{"compound": "Ba4SSe3", "space_group": "R-3m", "method": "PBEsol", "hole conductivity effective mass (directional harmonic mean) [mₑ]": 0.490, "G_VRH [GPa]": 23.47, "Young's modulus (Voigt–Reuss–Hill average) [GPa]": 59.29, "C11 [GPa]": 71.17, "C12 [GPa]": 23.01}
{"compound": "Ta5Mn4Ni", "space_group": "P4/mmm", "system": "+3% biaxial strain in the (001) plane", "method": "r2SCAN", "ΔE vs. the undeformed cell [meV atom⁻¹]": 31.91, "average in-plane normal stress (+ tensile, − compressive) [GPa]": 12.04}
{"compound": "Mg2MnWO6", "space_group": "P21/c", "system": "spins alternating (001) planes", "method": "SCAN", "remark": "doubtful: it includes the strain energy of another functional's geometry", "energy relative to the FM-initialized state [meV per Mn atom]": -6.56}
{"compound": "V2Ir", "space_group": "Fd-3m", "method": "PBEsol", "volume [Å³/atom]": 12.9}
{"compound": "HfPd₂In", "space_group": "P4/mmm, tetragonal", "system": "-0.75% axial strain in the [100] direction", "method": "r2SCAN", "remark": "without LO-TO splitting", "highest optical phonon frequency at Γ [cm⁻¹]": 163}
{"compound": "Ta3V7FeAl", "space_group": "P3m1", "system": "on the lattice of Ta3Mn7FeAl", "method": "AM05", "DOS within ~0.4 eV of E_F [states/eV per atom]": 0.915}
{"compound": "BaNbS₃", "space_group": "Pm3̄m, cubic", "method": "r2SCAN", "DOS within ~0.2 eV of E_F [states/eV per atom]": 0.279}
{"compound": "BaBi₂Al₂O₇", "space_group": "R32, rhombohedral", "method": "TPSS", "remark": "doubtful", "hole conductivity effective mass (directional harmonic mean) [mₑ]": 1.743}
{"compound": "NbW₂Mo₄", "space_group": "C2/m, monoclinic", "system": "at a pressure of 4 GPa", "method": "SOGGA", "DOS within ~0.2 eV of E_F [states/eV per atom]": 0.478}
{"compound": "silver bismuth ditelluride (AgBiTe₂)", "space_group": "P4/mmm, tetragonal", "method": "LDA", "DOS within ~0.4 eV of E_F [states/eV per atom]": 0.472}
{"compound": "Mo2P", "space_group": "I4/mcm", "method": "PBEsol", "DOS within ~0.2 eV of E_F [states/eV per atom]": 0.736, "G_VRH [GPa]": 80.57, "Young's modulus (Voigt–Reuss–Hill average) [GPa]": 218.8, "C11 [GPa]": 455.4, "C12 [GPa]": 199.8, "C13 [GPa]": 229.0}
{"compound": "FrKMnF₅", "space_group": "Pmmm, orthorhombic", "system": "shear strain of +5.4% between the [001] and [100] directions", "method": "M05-2X", "calculated VBM–CBM gap [eV]": 9.50}
{"compound": "DyCuNiGe₂", "space_group": "I4̄m2, tetragonal", "system": "-4.5% axial strain in the [100] direction", "method": "PBEsol", "DOS within ~0.2 eV of E_F [states/eV per atom]": 1.819, "spin polarization P close to the Fermi level [%]": -73.13, "maximum local spin moment [Bohr magnetons]": 4.659, "ΔE vs. the undeformed cell [meV atom⁻¹]": 10.49, "uniaxial normal stress (compression negative) [GPa]": -5.385}
{"compound": "BaPtIrGa₂", "space_group": "I4̄m2, tetragonal", "method": "LAK", "calculated VBM–CBM gap [eV]": 0.00}
{"compound": "C14H20MnN2S10", "space_group": "P-1", "method": "PBEsol+SOC", "remark": "doubtful", "hole conductivity effective mass (directional harmonic mean) [mₑ]": 3.430}
{"compound": "ScAl₃S₄F₄", "space_group": "P3m1, trigonal", "method": "rVV10", "volume [Å³/atom]": 20.2}
{"compound": "VMoP₂", "space_group": "P6₃/mmc, hexagonal", "method": "PBEsol", "DOS within ~0.2 eV of E_F [states/eV per atom]": 0.511, "G_VRH [GPa]": 144.5, "Young's modulus (Voigt–Reuss–Hill average) [GPa]": 353.5, "C11 [GPa]": 323.0, "C12 [GPa]": 108.3, "C13 [GPa]": 162.3}
{"compound": "Pd2CoSn4", "space_group": "C2/m", "method": "r2SCAN", "lattice parameter a [angstrom]": 13.18, "lattice parameter b [angstrom]": 3.680, "c-axis lattice parameter [angstrom]": 6.533, "ρ [g/cm^3]": 8.842, "mean nearest-neighbour distance [angstrom]": 2.604, "conventional unit cell angle β [deg]": 117.7}
{"compound": "AgInSiSe₄", "space_group": "I4̄, tetragonal", "method": "MS2", "electron band mass [mₑ]": 0.20}
{"compound": "BiS2", "space_group": "C2/m", "method": "MGGAC", "electron band mass [mₑ]": 0.32}
{"compound": "monoclinic benzene (C6H6)", "space_group": "P21/c", "system": "at 1.5 GPa", "method": "LDA", "volume [Å³/atom]": 7.6, "expt.": "C6H6 (P21/c) at ambient pressure: volume 8.51 Å³/atom (296 K, diffraction)"}
{"compound": "ordered Mg₀.₅Zn₀.₅TiPt₂", "space_group": "R3̄m, rhombohedral", "method": "HSE06", "remark": "doubtful: it includes the strain energy of another functional's geometry", "E_f [eV per atom]": -0.93}
{"compound": "CaPb₂Te₂Se", "space_group": "Immm, orthorhombic", "method": "RS-DDH", "calculated VBM–CBM gap [eV]": 1.47}
{"compound": "Zr₄CuIn₃", "space_group": "P4/mmm, tetragonal", "method": "rVV10", "remark": "doubtful: it includes the strain energy of another functional's geometry", "E_f [eV per atom]": -0.23}
{"compound": "BaYCuTe₂Se", "space_group": "Cmc2₁, orthorhombic", "method": "PET-OMat-S (machine-learned potential)", "E_f [eV per atom]": -1.36}
{"compound": "ordered Mg₀.₄Zn₀.₆S₀.₄Te₀.₆", "space_group": "R3m, rhombohedral", "method": "r2SCAN", "calculated VBM–CBM gap [eV]": 1.12}
{"compound": "HfTiZn4Al6", "space_group": "I-42m", "method": "PBEsol", "DOS within ~0.4 eV of E_F [states/eV per atom]": 0.428}
{"compound": "TiMnTe₄", "space_group": "C2/m, monoclinic", "method": "r2SCAN+rVV10", "net magnetic moment μ [μ_B/atom]": 0.56}
{"compound": "SrMg₆Zn₄", "space_group": "P6̄m2, hexagonal", "method": "MACE-MPA-0 (machine-learned potential)", "G_VRH [GPa]": 20.93, "Young's modulus (Voigt–Reuss–Hill average) [GPa]": 53.14, "C11 [GPa]": 59.70, "C12 [GPa]": 26.90, "C13 [GPa]": 25.75, "C33 [GPa]": 70.25}
{"compound": "ScTiMn₄", "space_group": "P4/mmm, tetragonal", "method": "PBEsol", "volume [Å³/atom]": 12.8}
{"compound": "Ga₂B₂As₃Sb", "space_group": "P3m1, trigonal", "method": "PET-MAD-S 1.6 (machine-learned potential)", "volume [Å³/atom]": 19.2}
{"compound": "Sc₂Ni₂S₇", "space_group": "Fd3̄m, cubic", "method": "PBEsol+DMFT", "largest local d moment surviving at long times in the paramagnet [Bohr magnetons]": 0.069, "largest instantaneous d-electron local moment [Bohr magnetons]": 0.977, "quasiparticle mass enhancement": 1.080}